Computed values

- Sc₂MgO₄ (space group R3m, No. 160): DFT (PBEsol) (remark: without LO-TO splitting) highest optical phonon frequency at Γ 668 cm⁻¹
- Al₃CoPt₂ (space group P4/mmm, No. 123), uniaxial strain ε = -0.75% along [110]: r2SCAN meta-GGA D(E) averaged from about 0.2 eV below to about 0.2 eV above EF 0.436 states/eV per atom, total energy per atom referenced to zero strain 0.332 meV per atom, uniaxial stress (tension positive) -1.264 GPa
- VHf₃Co₄ (space group Im-3m, No. 229): PET-OMat-S (machine-learned potential) G_Hill 61.34 GPa, VRH-averaged elastic modulus E 161.7 GPa, highest Gamma-point phonon wavenumber of the calculated cell 187.8 cm⁻¹, mixing enthalpy with respect to Pm-3m CoV and Pm-3m CoHf 49.54 meV per atom, Poisson's ratio from the Hill-averaged bulk and shear moduli 0.318, isotropic aggregate VP 4.486 km s⁻¹
- HfZr2MoN4 (space group I4/mmm): r2SCAN meta-GGA ρ_calc 9.264 g/cm^3, avg. NN distance rNN 2.220 Å, lattice parameter a 4.528 Å, lattice constant c 8.970 Å, average distance from the Mo site to its 6 nearest neighbors 2.279 Å
- L12 ZrPt3 (space group Pm-3m), -1.5% biaxial strain in the (001) plane: HSE06 hybrid DFT average volume per atom 15.9 A^3/atom [experiment: unstrained ZrPt3 (Pm-3m): volume = 15.88 Å³/atom (diffraction)]
- Au₆As₃Te₂Se (space group Cm, No. 8): r2SCAN meta-GGA elastic Debye temperature θD 144.7 K
- Au₃W₂Nb (space group P4/mmm, No. 123): PET-OMat-S (machine-learned potential) E_f 0.27 eV atom⁻¹
- LuCsTeSe (space group R3m, No. 160): HSEsol calculated lowest direct band-gap energy E_dir 2.409 eV
- HfTa4 (space group C2/m): HSE06 hybrid DFT calculated E_gap 0.00 eV
- NbZr₅ (space group C2/m, No. 12): MACE-MPA-0 (machine-learned potential) min. optical phonon freq. at Γ (imag. as negative) 37.98 cm⁻¹
- FrAgF5 (space group C2/m), +2% biaxial strain in the (010) plane, other dimensions held: HSE06 hybrid DFT D(E) averaged from about 0.2 eV below to about 0.2 eV above EF 0.061 states/eV per atom
- chalcopyrite MgSiAs₂: r2SCAN meta-GGA ρ_calc 3.589 g/cm^3, avg. NN distance rNN 2.424 Å, lattice parameter a 5.916 Å, lattice constant c 10.69 Å, average distance from the Mg site to its 4 nearest neighbors 2.617 Å [experiment: a = 5.908, c = 10.6 Å]
- InZnAsSe (space group R3m, No. 160), +1% biaxial strain parallel to (0001): DFT (PBEsol) average volume per atom 25.8 A^3/atom
- Ga₂BSb₃ (space group P3m1, No. 156): DFT-LDA E_f 0.19 eV atom⁻¹
- ZrSiC₂ (space group P6₃mc, No. 186): DFT (PBEsol) electron effective mass 0.21 m_0
- cubic double perovskite WMnSr₂O₆ (space group Fm-3m, No. 225): WC magnetic moment 0.49 μ_B/atom
- Hg₃MgTe₄ (space group P-43m, No. 215): DFT (PBEsol) transverse elastic wave velocity in the polycrystal 1.361 km s⁻¹, elastic Debye temperature θD 140.1 K
- NbMo₂Si₂ (space group P4/mbm, No. 127): r2SCAN+SOC D(E) averaged from about 0.2 eV below to about 0.2 eV above EF 0.663 states/eV per atom
- BaSr3SbBr5 (space group Imm2): DSH calculated lowest direct band-gap energy E_dir 2.965 eV
- Y₃LaO₈ (space group Cm, No. 8): vdW-DF-cx directionally averaged hole effective mass (harmonic mean) 1.540 m_0
- Hf2TiN2 (space group R-3m): optB86b-vdW D(E) averaged from about 0.2 eV below to about 0.2 eV above EF 0.511 states/eV per atom
- LiPF₆ (space group Fm-3m, No. 225): PET-MAD-S 1.6 (machine-learned potential) E_f -2.96 eV atom⁻¹ [experiment: LiPF6 (R-3): formation enthalpy = -2296 kJ/mol (298.15 K)]
- L10 CuAu, uniaxial strain ε = +2% along [100]: HSE06 hybrid DFT D(E) averaged from about 0.2 eV below to about 0.2 eV above EF 0.211 states/eV per atom, mean Fermi speed 12.29 10⁵ m/s, uniaxial stress (tension positive) 2.453 GPa
- GaB₂N₂P (space group I-4m2, No. 119), +2.4% biaxial strain parallel to (001): DFT (PBEsol) ε⊥ (normal to the (001) plane) -1.586 %
- Ca5Te3SSe (space group Cm): DFT (PBEsol) directionally averaged hole effective mass (harmonic mean) 0.339 m_0, G_Hill 29.40 GPa, VRH-averaged elastic modulus E 72.52 GPa, Poisson's ratio from the Hill-averaged bulk and shear moduli 0.233, isotropic aggregate VP 4.539 km s⁻¹
- AlInBeTe₂Se₂ (space group C2, No. 5): DFT (PBEsol) (remark: doubtful) ⟨ε∞⟩ 8.405, polarization-averaged long-wavelength refractive index 2.899
- FeIn (space group P6/mmm): PBEsol+SOC magnetic moment 1.00 μ_B/atom
- Rh₄As₄Se₃S (space group Cm, No. 8): r2SCAN meta-GGA ρ_calc 7.565 g/cm^3, avg. NN distance rNN 2.420 Å, lattice parameter a 9.722 Å, lattice parameter b 7.455 Å, lattice constant c 7.644 Å, lattice angle β of the conventional cell 129.0 degrees
- Ta₂O₅ (space group Cmmm, No. 65), under 3 GPa pressure: SevenNet-0 (machine-learned potential) average volume per atom 14.0 A^3/atom [experiment: Ta2O5 (Pmmm) at ambient pressure: volume = 12.73 Å³/atom (diffraction)]
- MgNaRbO₂ (space group C2/c, No. 15), +3% biaxial strain parallel to (001), zero out-of-plane strain: r2SCAN meta-GGA ε(0) 12.4
- V₂WS₅Te (space group Cm, No. 8): r2SCAN meta-GGA D(E) averaged from about 0.2 eV below to about 0.2 eV above EF 0.321 states/eV per atom, spin polarization near EF -30.86 %, max. atomic spin moment ms 0.889 Bohr magnetons
- SnPt₂Ti₂Si (space group P-4m2, No. 115), cell parameters taken from Ti₂Pt₂GeSi: r2SCAN meta-GGA avg. NN distance rNN 2.539 Å, average distance from the Sn site to its 4 nearest neighbors 2.624 Å